Calculated properties

Fe [Fm-3m], +0.8% biaxial strain in the (001) plane / PBE (remark: doubtful) / mean density of states in a window of roughly ±0.2 eV centred on E_F: 1.759 states/eV per atom / ⟨v_F⟩: 3.486 10⁵ m/s / E_strained − E_unstrained: 1.883 meV atom⁻¹ / average of the two in-plane principal stresses (tension taken as positive): 3.405 GPa
CdSnO2 [P4/nmm, no. 129], on the lattice of MgSnO2 / rev-vdW-DF2 / mean density of states in a window of roughly ±0.2 eV centred on E_F: 0.188 states/eV per atom
CaNi2Si2 [I4/mmm, no. 139] / PBEsol / mean density of states in a window of roughly ±0.2 eV centred on E_F: 0.578 states/eV per atom / direction-averaged ω_p: 5.458 eV / basal-plane Drude plasma energy ħω_p: 5.453 eV / intraband plasma frequency ω_p (E ∥ c): 5.467 eV / direction-averaged ρλ: 9.340 10⁻¹⁶ Ω m² / (ρλ)_ab: 8.724 10⁻¹⁶ Ω m²
PdVGeSi [Pm, no. 6], on the lattice of PdNiGeSi / r²SCAN / mean density of states in a window of roughly ±0.2 eV centred on E_F: 0.535 states/eV per atom
Sn2C3Si3 [Cm, no. 8] / LDA / mean density of states in a window of roughly ±0.2 eV centred on E_F: 0.135 states/eV per atom
Pt2AuAg [P2/m, no. 10], +1.5% biaxial strain in the (001) plane, other dimensions held / PBE / mean density of states in a window of roughly ±0.2 eV centred on E_F: 0.557 states/eV per atom / E_strained − E_unstrained: 9.488 meV atom⁻¹ / average of the two in-plane principal stresses (tension taken as positive): 5.832 GPa
Nb2CS MAX phase [P63/mmc] / PBE / mean density of states in a window of roughly ±0.2 eV centred on E_F: 0.416 states/eV per atom
CoPtCu [P3m1, no. 156] / revPBE / mean density of states in a window of roughly ±0.2 eV centred on E_F: 0.907 states/eV per atom / ⟨v_F⟩: 3.757 10⁵ m/s / spin polarization ratio near the Fermi energy: -62.50 % / maximum site-projected spin moment: 1.805 μ_B
InGaNSb [R3m, no. 160] / r²SCAN / mean density of states in a window of roughly ±0.2 eV centred on E_F: 0.196 states/eV per atom
TlSe [P63/mmc], +1% biaxial strain in the (0001) plane / r²SCAN / mean density of states in a window of roughly ±0.2 eV centred on E_F: 0.519 states/eV per atom / ⟨v_F⟩: 5.642 10⁵ m/s / average of the two in-plane principal stresses (tension taken as positive): 0.301 GPa
TaW4Nb3 [Cmmm], +2.25% shear strain between [001] and [010] / WC / mean density of states in a window of roughly ±0.2 eV centred on E_F: 0.684 states/eV per atom
Si [P63/mmc] / r²SCAN / mean density of states in a window of roughly ±0.2 eV centred on E_F: 0.380 states/eV per atom
Co2HfSi2 [I4/mmm, no. 139], -4.5% biaxial strain in the (001) plane, other dimensions held / PBE / mean density of states in a window of roughly ±0.2 eV centred on E_F: 0.411 states/eV per atom / E_strained − E_unstrained: 86.03 meV atom⁻¹ / average of the two in-plane principal stresses (tension taken as positive): -25.17 GPa
NbBGe2 [R3m, no. 160], at 10 GPa / PBE / mean density of states in a window of roughly ±0.2 eV centred on E_F: 0.317 states/eV per atom / ⟨v_F⟩: 6.685 10⁵ m/s
FePt2Ni [P4/mmm] / PBEsol (remark: doubtful) / mean density of states in a window of roughly ±0.2 eV centred on E_F: 0.869 states/eV per atom
HfPtSe4 [C2/m], +2.4% biaxial strain in the (100) plane / LDA (remark: doubtful) / mean density of states in a window of roughly ±0.2 eV centred on E_F: 0.166 states/eV per atom
Ga2Sb3P3As2 [Imm2, no. 44] / PBE (remark: doubtful) / mean density of states in a window of roughly ±0.2 eV centred on E_F: 0.094 states/eV per atom
TiPtSi4 [F222], at 20 GPa / PBEsol / mean density of states in a window of roughly ±0.2 eV centred on E_F: 0.549 states/eV per atom
CaMoO3 [Cmcm, no. 63], -3% biaxial strain in the (001) plane / PBE / mean density of states in a window of roughly ±0.2 eV centred on E_F: 0.412 states/eV per atom
ScGaAl2As4 [P4/mmm] / r²SCAN / mean density of states in a window of roughly ±0.2 eV centred on E_F: 0.297 states/eV per atom
ordered W0.8Mo0.2N [Cm, no. 8], at 8 GPa / r²SCAN / mean density of states in a window of roughly ±0.2 eV centred on E_F: 0.499 states/eV per atom
bismuth ferrite (BiFeO3) [R3c, no. 161] / PBEsol (remark: not the ground state) / mean density of states in a window of roughly ±0.2 eV centred on E_F: 0.604 states/eV per atom / spin polarization ratio near the Fermi energy: -64.03 % / maximum site-projected spin moment: 2.795 μ_B; vs lab value: ordered moment 3.9 μB (for Fe, give or take 0.2, including the spin that spreads onto neighbouring oxygen, at 5 K, by inelastic neutron scattering, on a single crystal)
PtPd2NiSi4 [Pm, no. 6] / r²SCAN / mean density of states in a window of roughly ±0.2 eV centred on E_F: 0.271 states/eV per atom
TaNbCN [P-6m2, no. 187], -2% biaxial strain in the (0001) plane / PBEsol / mean density of states in a window of roughly ±0.2 eV centred on E_F: 0.467 states/eV per atom / E_strained − E_unstrained: 21.61 meV atom⁻¹ / average of the two in-plane principal stresses (tension taken as positive): -15.92 GPa